formula; symmetry; system; experiment; theory; remark; result
WMoS2Se2; Pm; -; -; PBE+D3(BJ); doubtful; electron effective mass m* 0.53 m0
Ga1 P1; -; +2% uniaxial deformation along [110]; unstrained Ga1 P1 (zinc blende, F-43m): highest zone-centre phonon = 367.3 cm⁻¹ (300 K, Raman scattering); DFT-LDA; without LO-TO splitting; maximum zone-center phonon frequency (no LO-TO splitting) 368 cm-1
Cu2 Hf1 Zr1; Pmma; -; -; PET-OMat-S (machine-learned potential); -; lowest zone-center optical phonon frequency (negative if imaginary) 55.67 cm-1
PdRu3Si4; Amm2; on the lattice of PdNi3Si4; -; DFT (PBEsol); -; "average nearest-neighbor distance 2.283 angstrom; mean distance between the ruthenium site and the 6 closest atoms 2.391 angstrom"
Al1 As2 In1 N4; P3m1; -; -; DFT (PBE); -; atomic volume 14.1 Å³/atom
I2 P2 Sb2 Zn1; R3m; -; -; MACE-MPA-0 (machine-learned potential); doubtful: it includes the strain energy of another functional's geometry; ΔH_f 0.02 eV per atom
wurtzite AlN; P63mc; +1.5% uniaxial strain along [11-20]; unstrained AlN (P63mc): band gap = 6.1 eV; GLLB-SC; -; calculated minimum vertical band gap 6.306 eV
Fe3 Ru1 Si4; R3; biaxial ε_∥ = -0.5%, (0001) plane; -; PET-OMat-S (machine-learned potential); -; "E_strained − E_unstrained 0.771 meV/atom; average in-plane stress (tensile positive) -2.143 GPa"
quartz-type GeO2; -; -; -; r2SCAN meta-GGA; doubtful: it includes the strain energy of another functional's geometry; relative energy E_rel (reference: P41212 structure) -13.78 meV/atom
Hf1 O8 V1 Zr2; Amm2; -; -; DFT (PBEsol); doubtful: the average over energy may be far from the value at the Fermi level itself, and can even change the other way; N(E) within ~0.4 eV of E_F 0.180 states/eV per atom
GeSi7; Pmm2; -; -; DFT (PBEsol); -; "v_t (polycrystal) 4.688 km s⁻¹; Debye temperature from elastic constants 566.2 K"
Al1 As4 In3; P-43m; -; -; SevenNet-0 (machine-learned potential); -; atomic volume 28.0 Å³/atom
LuIn2Ga; P4/mmm; -; -; RPBE; -; atomic volume 23.6 Å³/atom
O3 Si1 Zn1; C2/m; uniaxially strained by +3% along [010], zero transverse strain; -; DFT-LDA; doubtful; orientationally averaged effective hole mass (harmonic average) 1.780 m0
matlockite-type BaFCl; P4/nmm; -; refractive index = 1.64 (tetragonal, at 589 nm, single index listed); PBE+D4; -; "mean electronic dielectric constant ε_∞ 2.918; mean long-wavelength refractive index 1.708; birefringence Δn (n_e − n_o) -0.012"
Cu3 O5 Zn2; R-3m; -; -; DFT (PBE); -; atomic volume 9.9 Å³/atom
Cl5 O4 Re2; P1; biaxial ε_∥ = +1.5%, (001) plane; -; r2SCAN+rVV10; -; "longest center-to-vertex distance in the Cl coordination polyhedron 2.303 angstrom; relative change in the (001) interplanar spacing -1.044 %"
Hf1 O3 Sr1; R3m; -; -; DFT (PBEsol); without LO-TO splitting; maximum zone-center phonon frequency (no LO-TO splitting) 598 cm-1
Pb1 S1 Te1; -; 2D sheet, fixed SnSTe cell; -; HSE06 hybrid DFT; doubtful: this k-mesh is coarse for a metal; electron work function 5.55 eV
Al3 N4 Sc1; Pm-3m; -; -; GW (G0W0@PBE); -; calculated minimum vertical band gap 3.549 eV
GeHf3C3Sn; P3m1; -; -; DFT-LDA; -; N(E) within ~0.2 eV of E_F 0.286 states/eV per atom
Ca1 P1 S1 Y1; P4/mmm; -; -; SevenNet-0 (machine-learned potential); -; elastic stiffness coefficient c44 32.80 GPa
Bi1 Pd1; P63/mmc; -; -; r2SCAN meta-GGA; -; "N(E) within ~0.2 eV of E_F 0.439 states/eV per atom; ⟨v_F⟩ 9.302 10⁵ m/s"
Ge1 Si3 Ti3 Zr1; Pm; -; -; DFT (PBEsol); -; "length of lattice vector a 5.082 angstrom; unit-cell parameter b 3.689 angstrom; c 6.635 angstrom; crystallographic density D_x 5.230 g/cc; average nearest-neighbor distance 2.524 angstrom; angle between the a and c axes of the conventional cell 90.65 degrees"
Ge1 O4 Si1; F-43m; -; -; MS2; -; calculated minimum vertical band gap 4.216 eV
Fe2 Mn1; P-3m1; -; -; DFT (PBE); -; net spin moment 1.68 μ_B/atom
Hf1 N7 Nb4 Ta2; Cm; biaxial ε_∥ = -0.5%, (001) plane; -; DFT (PBE); -; atomic volume 10.9 Å³/atom
Al6 Ga1 N7; R3m; +3% (0001) biaxial strain, out-of-plane dimension fixed; -; DFT-LDA; -; orientationally averaged effective hole mass (harmonic average) 0.876 m0
pyrite-type RuS2; -; -; -; PET-OMat-S (machine-learned potential); -; lowest zone-center optical phonon frequency (negative if imaginary) 153.8 cm-1
ZrPtS2Se2; -; sheet, +3% uniaxial strain in its plane, at right angles to a shortest lattice vector, other dimensions held; -; PET-OMat-S+D3(BJ) (machine-learned potential); -; "E_strained − E_unstrained 4.917 meV/atom; uniaxial stress (tension positive) 1.467 N/m"
TlAlPAs; P3m1; -; -; MACE-MPA-0 (machine-learned potential); -; atomic volume 25.3 Å³/atom
Sc1 Se1; P-3m1; -; -; PBE+D3(BJ); -; "length of lattice vector a 3.759 angstrom; c 21.29 angstrom; crystallographic density D_x 4.740 g/cc; average nearest-neighbor distance 2.654 angstrom; shortest Sc nearest-neighbor distance 2.588 angstrom"